crystal	space group	system	functional	mean atomic volume [Å³ per atom]	experiment
Sn2LiC4	Amm2	-	DFT-LDA	14	-
Zn2ScAu	Fm-3m	-	DFT (PBEsol)	16	-
Si5C4Ge	Cm	-	PET-OMAD-S (machine-learned potential)	12	-
skutterudite-type NiSb3	-	-	DFT (PBEsol)	24	-
PtCs2	P6_3/mmc	-	DFT (PBE)	41	-
V2InLaO8	I-4m2	-	DFT (PBEsol)	14	-
Zr3Co8Al	R3m	-1.2% uniaxial strain along [0001]	CHGNet 0.3.0 (machine-learned potential)	13	-
NaCl-type CaTe	-	-	DFT (PBE)	33	volume = 31.93 Å³/atom (diffraction)
Ir2PtTiSi4	Pm	-	DFT (PBEsol)	15	-
W6Ta	I4/mmm	-1.5% equibiaxial strain in (001)	EAM (force field)	16	-
3R-MoSSe	R3m	-	optB88-vdW	20	-
Bi2O2Te	I4/mmm	-	DFT (PBE)	21	-
Hg3S2Se	I-4m2	-	PBE+D3(BJ)	27	-
Sn2Li7	Cmmm	+1.5% [010] uniaxial strain	rev-vdW-DF2	18	unstrained Sn2Li7 (Cmmm): volume = 17.84 Å³/atom (diffraction)
Hf2Si6C7Ge	P3m1	-	MACE-MPA-0 (machine-learned potential)	13	-
WMoTe4	P-6m2	-	r²SCAN+D3(BJ)-ATM	26	-
MoTiN2O2	C2/m	+0.5% equibiaxial strain in (010)	PET-OMat-S (machine-learned potential)	13	-
β-Si3N4	P63/m	started as P63/m	rSCAN	10	volume = 10.40 Å³/atom (295 K, diffraction)
RuNi2Ga	Fm-3m	-	DFT (PBEsol)	12	-
spinel CdY2Se4	-	-	MACE-MPA-0 (machine-learned potential)	30	-
Ge2Si	P-3m1	-	DFT-LDA	21	-
Rb3Na2Br5	I4/mmm	at 6 GPa	PBE+D3(BJ)	28	-
WSnS2Se2	P3m1	-	PBE+D3(BJ)	21	-
CsCl-type LiAg	Pm-3m	-	DFT (PBE)	16	volume = 15.90 Å³/atom (diffraction)